DFT results

Q: What does PBEsol give for In5NP3As (space group Cc, No. 9) (ordered Cc structure with 42% unlike-atom pairs) (remark: doubtful: it includes the strain energy of another functional's geometry)?
A: The energy relative to the Cm ordering is -1.292 meV per atom.

Task: estimate the PBEsol result for AlVSe4 (space group I-4, No. 82) (biaxially strained by +2.4% in the (001) plane).
Answer: volume 25.9 Å^3/atom

Task: estimate the PBEsol result for Cs4HfTiCl12 (space group R-3m).
Answer: lowest Γ-point phonon frequency excluding acoustic modes (imaginary reported as negative) 32.14 cm-1

Task: estimate the PBE result for TiNiSi2 (space group P4/mmm).
Answer: mean density of states in a window of roughly ±0.2 eV centred on EF 0.491 states/eV per atom and mean Fermi speed 4.170 10⁵ m/s

Q: What does PBEsol give for BaPbHf2O6 (space group P4/mmm, No. 123) (biaxially strained by -1.6% in the (001) plane)?
A: The average electron effective mass is 0.63 m₀.

Task: estimate the LAK result for Ba2ZrSnO6 (space group Fm-3m, No. 225).
Answer: theoretical bandgap energy 4.68 eV
Experiment gives BaZr0.5Sn0.5O3 (alloy, Pm-3m) a band gap of 4.2 eV (UV-vis diffuse reflectance at room temperature).

Task: estimate the GFN1-xTB (tight binding) result for CdZnGa4O8 (space group F-43m, No. 216) ([001] axis strained uniaxially by +2%).
Answer: volume 11.9 Å^3/atom

Q: What does PBE give for ZnTe (zinc telluride) (space group F-43m, No. 216) (biaxially strained by -3% in the (110) plane) (remark: doubtful)?
A: The ⟨ε∞⟩ is 9.012.
Measurements on unstrained ZnTe (F-43m) find an electronic permittivity of 7.3 (optical dielectric constant).

Task: estimate the PBEsol result for HfTi3Si3Ge (space group Pm, No. 6) ((010) plane strained biaxially by +1.6%, remaining dimensions unchanged).
Answer: theoretical bandgap energy 0.00 eV

Q: What does PET-OMAD-S+D3(BJ) (machine-learned potential) give for BiSbS3 (space group P21/m)?
A: The Voigt–Reuss–Hill shear modulus is 22.20 GPa, the isotropic Young's modulus in the Voigt–Reuss–Hill (VRH) scheme is 56.69 GPa and the Poisson's ratio from the Hill-averaged bulk and shear moduli is 0.277.

Task: estimate the r2SCAN result for InCu7O4 (space group C2/m, No. 12) (remark: without LO-TO splitting).
Answer: highest phonon wavenumber at q = 0 (without LO–TO splitting) 657 cm-1

Q: What does PBEsol give for HfTeF2 (space group P4/mmm, No. 123) ((001) plane strained biaxially by +2%, remaining dimensions unchanged) (remark: doubtful)?
A: The shortest Hf–neighbor distance in the first coordination shell is 2.093 angstrom and the maximum first-shell bond length around hafnium is 2.093 angstrom.

Q: What does RPBE give for Ca3CTe (space group Pm-3m, No. 221) (-2.25% strain along [001], no Poisson relaxation)?
A: The energy difference ΔE with respect to the unstrained lattice is 4.066 meV per atom and the σ_uniaxial (tensile > 0) is -2.175 GPa.

Task: estimate the revPBE result for LaMn2Ag3 (space group P6/mmm).
Answer: net magnetic moment μ 1.20 μB per atom

Q: What does PBEsol give for Li8WO6 (space group R-3, No. 148) (biaxially strained by -3% in the (0001) plane)?
A: The energy difference ΔE with respect to the unstrained lattice is 11.73 meV per atom and the average in-plane stress (σxx + σyy)/2 (tensile > 0) is -7.364 GPa.

Q: What does PBE give for In2TeS (space group Fdd2, No. 43)?
A: The average electron effective mass is 0.50 m₀.